## cubic magnesium osmium hydride (Mg₂OsH₆) (Fm-3m, No. 225), (111)-plane biaxial strain: +3%
revPBE results
calculated band gap: 3.30 eV

## ReSnS2Te2 (P-6m2)
DFT-PBE results
calculated band gap: 0.00 eV

## WMoS6 (Amm2), +1.5% biaxial strain in the (001) plane
rVV10 results
calculated band gap: 0.00 eV

## trigonal Sn₄C₉Si₃ (P3m1, No. 156), (0001)-plane biaxial strain: +2.4%
r2SCAN+SOC results
calculated band gap: 0.00 eV

## berndtite (SnS₂) (P-3m1, No. 164)
GW (G₀W₀@PBEsol) results
calculated band gap: 1.95 eV
measured: band gap 2.3 eV (hexagonal)

## orthorhombic lithium copper bromide (LiCuBr₂) (Pmn2₁, No. 31)
HSEsol results
calculated band gap: 3.06 eV

## Janus SnSSe, uniaxially strained by +2.4% along [11-20]
PBEsol+D3 results
calculated band gap: 0.27 eV
measured: SnSSe (alloy, P-3m1): band gap 1.59 eV (nanostructure, diffuse reflectance)

## trigonal scandium aluminum nitride (Sc₂AlN₃) (P-3m1, No. 164)
GW (G₀W₀@PBEsol) results
calculated band gap: 1.43 eV